Calculated properties

Compound, Space group, System, Theory, Remark, Result, expt.
tetradymite (Bi2Te2S), -, +1.12% shear strain between [1-100] and [0001], HSE06, -, computed min. direct gap 0.743 eV, "unstrained Bi2Te2S (R-3m): band gap 0.22 eV (polycrystal, from the Seebeck coefficient against temperature)"
Sc2InYN4, C2/m, -, PBEsol, doubtful, εs 49.0, -
Al, "P6/mmm, no. 191", -, r2SCAN, -, wavenumber of the lowest-lying optical phonon at the Brillouin zone centre (negative if imaginary) -90.07 cm⁻¹, -
InGaB4N6, "Cm, no. 8", -, PBEsol, -, electron band mass 0.41 m0, -
Ta5Rh, "P4/mmm, no. 123", "+2% biaxial strain in the (001) plane, other dimensions held", HSE06, -, computed bandgap energy 0.00 eV, -
In4Al2P3Sb3, "P3m1, no. 156", "+1.6% uniaxial strain along [11-20], other dimensions held", r2SCAN, -, average nearest-neighbour interatomic distance 2.582 Å; shortest Al–neighbor distance in the first coordination shell 2.369 Å; maximum distance from Al to its first-shell neighbors 2.679 Å, -
Mn3FeAu2C2, "Pm, no. 6", -, r2SCAN, -, mean interatomic distance between manganese and its 3 nearest neighbouring atoms 1.992 Å; mean interatomic distance between iron and its 3 nearest neighbouring atoms 1.946 Å, -
LaCuO3, R-3c, -, r2SCAN, without LO-TO splitting, highest phonon wavenumber at q = 0 (without LO–TO splitting) 592 cm⁻¹, -
InAl3AsBi3, "Amm2, no. 38", -, PBEsol, -, G_Hill 22.35 GPa; isotropic Young's modulus in the Voigt–Reuss–Hill (VRH) scheme 57.65 GPa; ν (Hill average) 0.290; longitudinal sound speed in the polycrystalline material 3.539 km s⁻¹; vt (polycrystal) 1.925 km s⁻¹; elastic Debye temperature θD 203.8 K, -
Ag4Cd2Si2SeS7, Pm, -, PET-OMat-S (machine-learned potential), -, bulk modulus B 53 GPa, -
Si5C2Ge3, R3m, -, r2SCAN, -, a-axis lattice constant 3.579 Å; lattice constant c 44.80 Å; theoretical density 3.832 g cm⁻³; average nearest-neighbour interatomic distance 2.103 Å; shortest Ge–neighbor distance in the first coordination shell 2.282 Å; maximum distance from Ge to its first-shell neighbors 2.374 Å, -
K6OTe2, "P-3m1, no. 164", -, r2SCAN, doubtful: two programs disagree under PBEsol, wavenumber of the lowest-lying optical phonon at the Brillouin zone centre (negative if imaginary) 38.08 cm⁻¹, -
SrPdGe3, I4mm, at 5 GPa, r2SCAN, -, wavenumber of the lowest-lying optical phonon at the Brillouin zone centre (negative if imaginary) 98.96 cm⁻¹, -
ZnPdCu2, P4/mmm, -, SOGGA, doubtful: the cell and its end members may not have kept one structure, ΔH_mix relative to PdCu (Pm-3m) and ZnCu (Pm-3m) -164.3 meV/atom, -
KAuC2, P42/mmc, -1.2% biaxial strain in the (001) plane, WC, -, volume per atom 24.3 Å3/atom, -
CaCu2C2, "Fddd, no. 70", -, r2SCAN+SOC, -, computed bandgap energy 0.00 eV, -